Calculations on InLiO (P4/mmm) with MACE-MPA-0 (machine-learned potential) yield a Voigt–Reuss–Hill shear modulus of 31.23 GPa, a Young's modulus (Voigt–Reuss–Hill average) of 81.80 GPa and a highest Γ-point phonon frequency of the simulation cell of 362.2 cm⁻¹. Calculations on Bi2RuFeO6 (R3) (+3.6% uniaxial strain along [0001]) with PBEsol yield a total magnetic moment per atom of 0.39 Bohr magnetons per atom. With r2SCAN, we obtain for a sheet of NbS2 (remark: doubtful) a mean density of states in a window of roughly ±0.2 eV centred on EF of 0.624 states/eV per atom. Calculations on monoclinic Pb2Se3TeZn2 (Pm, monoclinic) with vdW-DF yield a hole effective mass (harmonic mean over directions) of 0.987 m_0. With PBE, we obtain for cubic AlLaNbO6Pb (F-43m, cubic) (pressure: 5 GPa) an a-axis lattice constant of 7.830 Å, a ρ of 7.776 g cm⁻³, a mean nearest-neighbour distance of 2.083 Å, a shortest La–X distance (X in the first shell) of 2.769 Å, a longest La–X distance (X = first-shell neighbor) of 2.769 Å and a relative volume change of -2.631 %. In experiments on Cu2In (P63/mmc), the formation enthalpy is -24 kJ/mol, or -0.0829 eV/atom (η). Calculations on η-Cu2In (P63/mmc) with LDA (remark: doubtful: it includes the strain energy of another functional's geometry) yield a formation energy of 0.10 eV/atom. With PBEsol, we obtain for monoclinic Li2NbO6Ta (C2, monoclinic) (under uniaxial strain of -2% in the [010] direction) an electron effective mass m* of 1.47 m_0. Calculations on NbW (Cmmm) (+1.5% uniaxial strain along [010]) with optB88-vdW yield a mean density of states in a window of roughly ±0.2 eV centred on EF of 0.620 states/eV per atom, a ⟨vF⟩ of 7.662 10⁵ m/s, an E_strained − E_unstrained of 2.157 meV atom⁻¹ and a σ_uniaxial (tensile > 0) of 2.584 GPa. In the lab, unstrained PbSO3 (P21/m) shows a volume of 14.77 Å³/atom (diffraction). Calculations on scotlandite (lead sulfite) (+1.5% biaxial strain parallel to (010)) with PET-MAD-S 1.6 (machine-learned potential) yield an average volume per atom of 15.0 Å³/atom. As measured, Si0.5Ge0.5 (alloy, amorphous) has an optical gap of 1.45 eV (film, hydrogenated a-Si,Ge:H, about 50 at.% Ge, glow discharge, Tauc plot). With PBE, we obtain for SiGe (P3m1) (-1.5% uniaxial strain along [1-100], other dimensions held) a computed band-gap energy of 0.33 eV. In the lab, Mg (hcp, P63/mmc) shows a Poisson's ratio of 0.29 (polycrystal), a longitudinal speed of sound of 5700 m/s (293 K) and a transverse speed of sound of 3153 m/s (polycrystal). In the lab, Mg (phase not stated) shows a Debye temperature of 400 K (mostly from low-temperature calorimetry). Calculations on double hexagonal close-packed magnesium (relaxed from P63/mmc) with PBE yield a single-crystal elastic constant C44 of 19.10 GPa, a VRH Poisson's ratio of 0.265, a polycrystalline longitudinal sound velocity of 5.969 km s⁻¹, an isotropic aggregate VS of 3.375 km s⁻¹ and a Debye temperature from elastic constants of 393.6 K. Calculations on cubic MnO8Zn6 (Fm-3m, cubic) with PET-OMat-S (machine-learned potential) yield an average volume per atom of 10.7 Å³/atom. Calculations on trigonal CoCs2I6Mn (P-3m1, trigonal) with PBEsol (remark: doubtful: it includes the strain energy of another functional's geometry) yield a formation energy of -1.04 eV/atom. Calculations on orthorhombic BeMnV (Ama2, orthorhombic) (+1.5% biaxial strain parallel to (001), zero out-of-plane strain) with PBEsol (remark: doubtful) yield an E_strained − E_unstrained of 7.068 meV atom⁻¹. With PBE, we obtain for CoAg3Cu2 (P4mm) (at 3 GPa) a mean density of states in a window of roughly ±0.2 eV centred on EF of 0.723 states/eV per atom, a near-EF spin polarization of -58.12 % and a max. atomic spin moment ms of 1.626 μ_B. As measured, InSe (P63/mmc) has a band gap of 1.27 eV (300 K, optical absorption). Calculations on beta-indium monoselenide with HSE06@PBE yield a computed band-gap energy of 0.98 eV. Calculations on MoRu11 (R32) with GFN1-xTB (tight binding) (remark: without LO-TO splitting) yield a highest phonon wavenumber at q = 0 (without LO–TO splitting) of 193 cm⁻¹. With rVV10, we obtain for trigonal CrMo3S4Se4 (P3m1, trigonal) (under uniaxial strain of +1.6% in the [11-20] direction) an average lateral strain of -0.352 %. With MACE-MPA-0 (machine-learned potential), we obtain for monoclinic Pb2S6SnZr (Cm, monoclinic) (remark: doubtful: it relaxed to a cell whose proportions differ from the given one's by over 8%) a formation energy of -0.69 eV/atom. Calculations on CuPt-ordered InAlP2 (R3m) (-3.6% biaxial strain in the (0001) plane, other dimensions held) with PET-MAD-S 1.6 (machine-learned potential) yield an E_strained − E_unstrained of 35.02 meV atom⁻¹ and an average in-plane normal stress (+ tensile, − compressive) of -7.318 GPa. With PBE, we obtain for monoclinic hafnium oxide (P2_1/c, monoclinic) (+1.5% biaxial strain parallel to (001)) an electron effective mass m* of 1.34 m_0. Calculations on hexagonal In4SSe3 (P-6m2, hexagonal) with PET-MAD-S 1.6+D3(BJ) (machine-learned potential) yield an average volume per atom of 28.4 Å³/atom. Calculations on orthorhombic Pb2S6SnTi (Pmm2, orthorhombic) with PBEsol yield a mean density of states in a window of roughly ±0.2 eV centred on EF of 0.115 states/eV per atom. With PBEsol, we obtain for trigonal Al3As2Sb (P3m1, trigonal) a computed band-gap energy of 0.65 eV.